Q: What does r2SCAN meta-GGA give for Ni6Zn2C (space group Fm-3m)?
A: The net spin moment is 0.0 μB per atom.

Task: estimate the Boltzmann equation in the hybrid HSE06 result for cubic pyrochlore yttrium digermanate (temperature: 300).
Answer: average lattice thermal conductivity at 300 K from the Boltzmann transport equation (HSE06) 6.33 W/mK, HSE06 Boltzmann-transport lattice thermal conductivity κ_l along the poorest-conducting direction at 300 K 6.33 W/mK, κ_ph anisotropy ratio (max/min, 300 K, HSE06-BTE) 1.00, mode-averaged relative phonon linewidth ⟨Γ/ω⟩ (HSE06 + BTE, 300 K) 2.48 % and wave-like tunneling fraction of κ_L at 300 K from the Boltzmann transport equation with HSE06 9.66 %

Task: estimate the r2SCAN meta-GGA result for the gadolinium zirconate (110) surface (space group Fd-3m).
Answer: E_surf 1.4 J m⁻²

Task: estimate the r2SCAN, Reuss's bound at 300 K result for Sc3AlSi2 (space group Immm).
Answer: r2SCAN-calculated K_Reuss at 300 K 92.6 GPa

Task: estimate the r2SCAN+rVV10 result for HfZrC2 (space group P4/mmm).
Answer: V/N 13 Å³/atom

Task: estimate the r2SCAN meta-GGA result for La4GaTe3 (space group P2/c).
Answer: net spin moment 0.0 μB per atom

Q: What does rev-vdW-DF2 give for Nd2Cu2Hg (space group P4/mbm)?
A: The mass density is 9.16 g/cm^3, the ΔE vs. competing phases is 20 meV per atom and the electronic DOS g(E_F) is 0.83 per eV per atom.

Task: estimate the HSE06 hybrid DFT result for In2SnS (space group I-42d).
Answer: 300 K lattice thermal conductivity (LTC) along a from the Peierls–Boltzmann equation using HSE06 3.98 W/mK, lattice contribution to the thermal conductivity along b at 300 K (Boltzmann transport, HSE06 hybrid functional) 3.98 W/mK, c-axis κ_l at T = 300 K obtained by solving the BTE at the HSE06 level 3.51 W/mK, phonon mean free path at 50% cumulative lattice thermal conductivity at 300 K (BTE, HSE06) 76.2 nm, directionally averaged lattice thermal conductivity κ_L of the isotopically pure crystal at 300 K from the HSE06 phonon BTE 3.85 W/mK and proportion of heat-carrying phonon scattering due to 4-phonon interactions at 300 K (Peierls-Boltzmann equation, HSE06 hybrid functional) 17.0 %

Q: What does r2SCAN+rVV10, from the Fermi surface give for SnTaS2 (space group P63/mmc)?
A: The average plasma frequency is 4.32 eV.

In the lab, GeO2 (P3121) shows a volume of 13.53 Å³/atom (diffraction).
Task: estimate the r2SCAN meta-GGA result for quartz-type germanium(IV) oxide.
Answer: V/N 14 Å³/atom

Task: estimate the r2SCAN meta-GGA result for the (01-12) surface of ZnAl2 (space group P-3m1).
Answer: E_surf 0.9 J m⁻²

Q: What does r2SCAN meta-GGA give for Cs2MnTe2 (space group Ibam)?
A: The maximum local magnetic moment is 4.35 Bohr magnetons, the spontaneous magnetization is 0.00 T and the E(lowest non-FM order) − E(FM) is -86 meV per magnetic atom.

Q: What does r2SCAN meta-GGA give for Er2Ir3Sn5 (space group Cmc21)?
A: The clean-limit coherence length (r2SCAN) is 2470 nm, the λ_L (clean limit, r2SCAN) is 72 nm, the λ⟨ω²⟩ (r2SCAN) is 68 meV² and the logarithmic average phonon frequency ω_log in r2SCAN is 10.4 meV.

Q: What does r2SCAN+rVV10 give for ThP2S6 (space group P42/m)?
A: The modulus of rigidity is 12 GPa and the Young's modulus of elasticity is 30 GPa.

Task: estimate the r2SCAN meta-GGA result for the Rb2CdSnS4 (100) surface (space group I-42m).
Answer: E_surf 0.2 J m⁻²

Q: What does r2SCAN+rVV10 give for InAsTe3 (space group P21/m)?
A: The fractional four-phonon contribution to the inverse lifetime of heat-carrying phonons at 300 K from Boltzmann transport theory at the r2SCAN level is 6.6 %.